First-principles data

SnNbO3F (space group Cc)
functional: G0W0 from r2SCAN, before the exciton
calculated QP gap E_g (G₀W₀, no e–h interaction): 4.11 eV

monoclinic Ag26W7O34 (space group P2, #3), pH: 7
functional: a Pourbaix diagram (r2SCAN, with tabulated energies of ions and oxides)
energy above the Pourbaix hull at pH = 7 and E = 1.23 V: 0.15 eV per atom
atomic fraction lost to dissolution or gas evolution at pH 7 and 1.23 V (excluding O and H): 100 %
volume ratio of oxygen-containing solid products to the parent phase at pH 7 and 1.23 V: 0.0

trigonal Al2Sn3N4 (space group P3m1, #156)
functional: r2SCAN+rVV10
density: 5.07 g cm⁻³
ΔE vs. competing phases: 59 meV/atom
cohesive energy: 4.82 eV per atom
electronic DOS g(E_F): 0.17 per eV per atom

Mn3FeIr2 (space group Imma)
functional: r2SCAN
largest local moment: 3.59 μB
magnetisation μ_0M: 0.00 T
abs(P(E_F)): 0.00 %
energy of the lowest non-ferromagnetic order relative to the ferromagnetic state: -249 meV per magnetic atom

rhombohedral CoGaAl (space group R3m, #160)
functional: r2SCAN
cell volume per atom: 14.5 Å³ per atom

ZrSiSe4 (space group Cmcm)
functional: r2SCAN+rVV10
formation enthalpy: -0.86 eV per atom

monoclinic Sn3GeTe4 (space group Pm, #6)
functional: r2SCAN+rVV10
net spin moment: 0.00 Bohr magnetons per atom

tetragonal LiZnIn3Bi4 (space group P-42m, #111), (001) face
functional: r2SCAN+rVV10
surface energy σ: 0.48 J m⁻²

Li2BaSiO4 (space group P63cm)
functional: r2SCAN
formation enthalpy: -2.87 eV per atom

tetragonal NaBaTaReO6 (space group P4_2/mmc, #131)
functional: HSE06
net spin moment: 0.00 Bohr magnetons per atom

monoclinic Ga3TiO6 (space group C2, #5)
functional: r2SCAN+U
cell volume per atom: 10.0 Å³ per atom

monoclinic Mn2HfSi2O9 (space group Cm, #8)
functional: r2SCAN+U+rVV10
calculated smallest direct gap: 2.19 eV

NaAgFe2S4 (space group P21)
functional: r2SCAN
largest local moment: 3.71 μB
magnetisation μ_0M: 0.63 T

ScMgNi5 (space group P1)
functional: r2SCAN
ΔE vs. competing phases: 21 meV/atom

MoBr2 (space group P21/c)
functional: r2SCAN+U+rVV10
largest local moment: 3.03 μB
magnetisation μ_0M: 0.52 T
energy of the lowest non-ferromagnetic order relative to the ferromagnetic state: 7 meV per magnetic atom

monoclinic Ni2SnRuO6 (space group P2_1/m, #11)
functional: r2SCAN+U+rVV10
cell volume per atom: 10.5 Å³ per atom

hexagonal TiNiSi (space group P-62m, #189), (21-31) face
functional: r2SCAN
surface energy σ: 2.40 J m⁻²

monoclinic CrPt5Ge6 (space group P2_1/m, #11)
functional: r2SCAN
largest local moment: 2.82 μB
magnetisation μ_0M: 0.00 T
abs(P(E_F)): 0.00 %
energy of the lowest non-ferromagnetic order relative to the ferromagnetic state: -45 meV per magnetic atom

Cs4InSn2Bi (space group C2/c)
functional: HSE06
calculated band-gap energy: 0.93 eV

orthorhombic Mn2Co3Ga (space group Cmmm, #65), (110) face
functional: r2SCAN
surface energy σ: 2.23 J m⁻²

triclinic Cu10In4Ga5AlS20 (space group P1, #1)
functional: a photovoltaic cell's simulation (drift-diffusion, with HSE06's gap and AMSET on r2SCAN's bands)
monochromatic cell efficiency η at 638 nm: 55.0 %
fill factor (FF) under a 638 nm laser: 81 %
short-circuit current per unit incident power under 638 nm laser illumination: 500 mA/W
Voc (638 nm laser): 1.35 V

MnP-type vanadium monoarsenide, nonmagnetic calculation
functional: r2SCAN
cell volume per atom: 15.2 Å³ per atom

rhombohedral Ac2NiMnO6 (space group R-3, #148)
functional: r2SCAN+U
net spin moment: 0.50 Bohr magnetons per atom

orthorhombic MgSb2S4 (space group Cmc2_1, #36)
functional: r2SCAN+rVV10
formation enthalpy: -0.71 eV per atom

CrSeBr (space group Pmmn)
functional: r2SCAN+rVV10
remark: the magnetic order is undecided
net spin moment: 1.00 Bohr magnetons per atom

hexagonal Zn2W3O8 (space group P6_3mc, #186)
functional: r2SCANh
calculated band-gap energy: 2.86 eV

monoclinic Ge2WSe7 (space group Pc, #7)
functional: r2SCAN+rVV10
density: 5.15 g cm⁻³
ΔE vs. competing phases: 48 meV/atom
cohesive energy: 3.86 eV per atom

monoclinic MgNiTi4N6 (space group C2/m, #12), double counting: fixed, bands: pbesol, kelvin: 600
functional: PBEsol+DMFT at 600 K with a fixed double counting, paramagnetic
calculated paramagnetic-phase band gap from dynamical mean-field theory: 0.0 eV
DMFT mass enhancement: 2.95
Sommerfeld constant per formula unit calculated within DMFT: 45.8 mJ/(mol K²)
maximum persistent local moment μ_loc (one Cartesian component, paramagnetic DMFT): 0.60 μB
largest equal-time local moment along one axis in DMFT: 1.38 μB

orthorhombic MoMn (space group Cmme, #67), (100) face
functional: r2SCAN
vacuum work function: 3.90 eV

monoclinic BiNiO2F (space group Cm, #8)
functional: HSE06+D3
cell volume per atom: 12.8 Å³ per atom

tetragonal CsRb2In6 (space group I4/mmm, #139)
functional: r2SCAN
shear modulus: 11 GPa
E-modulus: 26 GPa

monoclinic Ni2ZrO4 (space group P2_1/c, #14)
functional: r2SCAN+U
density: 5.96 g cm⁻³
ΔE vs. competing phases: 53 meV/atom